First-principles data

| crystal | space group | experimental value | functional | remark | formation energy [eV/atom] |
|---|---|---|---|---|---|
| LaSb | P4/mmm | LaSb (Fm-3m): formation enthalpy -261.1 kJ/mol (300 K, direct-reaction isoperibol calorimetry) | PBEsol | doubtful | -1.03 |
| InB6N4P3 | Imm2 | - | PET-OMat-S (machine-learned potential) | - | -0.22 |
| PbCd3SeTe3 | Pmm2 | - | PET-OMat-S (machine-learned potential) | - | -0.43 |
| Ta4SnC2Se | P-6m2 | - | LAK | doubtful: it includes the strain energy of another functional's geometry | -0.39 |
| Ti10Zn8AlGa | I4/mmm | - | PET-MAD-S 1.6 (machine-learned potential) | - | -0.30 |
| GaGeTe3 | P-31m | - | rev-vdW-DF2 | - | -0.10 |
| C10H6B2F4N4 | C2/m | - | rVV10 | - | -0.53 |
| UPd5Al2 | I4/mmm | - | r2SCAN | - | -0.81 |
| BaTiPb2O6 | P4mm | - | r2SCAN | - | -2.24 |
| kesterite-type Cu2HgSnS4 | - | - | r2SCAN | doubtful: it includes the strain energy of another functional's geometry | -0.38 |
| MoWTe4 | P-6m2 | - | LDA | doubtful: it includes the strain energy of another functional's geometry | -0.19 |
| CaPbTe2 | P4/mmm | - | WC | - | -1.01 |